PBE+D3(BJ) gives HfSiTe (P4/nmm, tetragonal) a theoretical density of 8.852 g/cm3, a mean NN distance of 2.745 Å, an a-axis lattice constant of 3.640 Å, a c-axis length of 9.463 Å and an average distance from the Te site to its 4 nearest neighbors of 2.894 Å. Measurements on it find a density of 8.47 g/cm³ (calculated from lattice parameters) and a = 3.67, c = 9.73 Å.
DFT (PBEsol) predicts that ZnGeO$_{3}$ ilmenite has a theoretical density of 6.229 g/cm3, a mean NN distance of 1.903 Å, an a-axis lattice constant of 4.984 Å and a c-axis length of 13.83 Å. Experimentally, it has a = 4.957, c = 13.86 Å (ilmenite type, high-pressure phase).
DFT (PBE) predicts that Ga$_{2}$AlAs$_{3}$ (P3m1, trigonal) has a theoretical density of 4.574 g/cm3, a mean NN distance of 2.484 Å, an a-axis lattice constant of 4.062 Å, a c-axis length of 9.940 Å and an average distance from the As site to its 4 nearest neighbors of 2.487 Å.
DFT (PBE) predicts that InVC2 (P3m1) (P3m1 order with 50% unlike pairs) has a theoretical density of 5.555 g/cm3, a mean NN distance of 1.985 Å, an a-axis lattice constant of 3.451 Å and a c-axis length of 22.01 Å.
DFT (PBE) gives Gd2S3-type Sc$_{2}$O$_{3}$ a theoretical density of 4.306 g/cm3, a mean NN distance of 2.132 Å, an a-axis lattice constant of 8.279 Å, a lattice parameter b of 3.069 Å, a c-axis length of 8.372 Å and an average distance from the Sc site to its 7 nearest neighbors of 2.208 Å. In experiments on Sc2O3 (Ia-3), the density is 3.864 g/cm³ (powder, given as specific gravity).
r2SCAN meta-GGA predicts that omega-phase Zr has a theoretical density of 6.547 g/cm3, a mean NN distance of 2.992 Å, an a-axis lattice constant of 5.039 Å, a c-axis length of 3.156 Å and a mean first-shell distance at the Zr site of 3.218 Å. As measured, Zr (P6/mmm) has a density of 6.59 g/cm³ (ω) and a = 5.036, c = 3.109 Å (ω, 298 K, metastable, retained after high pressure).
DFT (PBEsol) predicts that zincblende TaN has a theoretical density of 12.33 g/cm3, a mean NN distance of 2.043 Å, an a-axis lattice constant of 4.718 Å and an average distance from the Ta site to its 4 nearest neighbors of 2.043 Å. When TaN (phase not stated) is measured, the density is 13.7 g/cm³ (bulk).
DFT (PBEsol) gives ordered Zr$_{0.5}$Ti$_{0.5}$Se$_{2}$ (P2$_{1}$/m, monoclinic) a theoretical density of 5.940 g/cm3, a mean NN distance of 2.605 Å, an a-axis lattice constant of 6.779 Å, a lattice parameter b of 3.787 Å, a c-axis length of 10.44 Å and a conventional unit-cell parameter β of 108.3 °.
DFT (PBE) predicts that InGaAl2Sb4 (P-4m2) has a theoretical density of 4.761 g/cm3, a mean NN distance of 2.722 Å, an a-axis lattice constant of 4.475 Å, a c-axis length of 12.64 Å and an average distance from the Sb site to its 4 nearest neighbors of 2.740 Å.
DFT (PBEsol) predicts that InGa$_{2}$P$_{2}$Bi (P3m1, trigonal) has a theoretical density of 5.715 g/cm3, a mean NN distance of 2.434 Å, an a-axis lattice constant of 4.150 Å, a c-axis length of 10.23 Å and an average distance from the P site to its 4 nearest neighbors of 2.475 Å.
DFT (PBEsol) predicts that rocksalt YSb (Fm-3m, cubic) has a theoretical density of 6.107 g/cm3, a mean NN distance of 3.060 Å, an a-axis lattice constant of 6.119 Å and an average distance from the Sb site to its 6 nearest neighbors of 3.060 Å. When it is measured, the density is 5.97 g/cm³ (298 K) and a = 6.163 Å (rock salt, powder XRD refinement).
DFT-LDA gives ordered Sn$_{0.5}$Si$_{0.5}$O$_{2}$ (P-6m2, hexagonal) a theoretical density of 2.664 g/cm3, a mean NN distance of 1.674 Å, an a-axis lattice constant of 5.707 Å, a c-axis length of 9.315 Å and an average distance from the Sn site to its 4 nearest neighbors of 1.893 Å.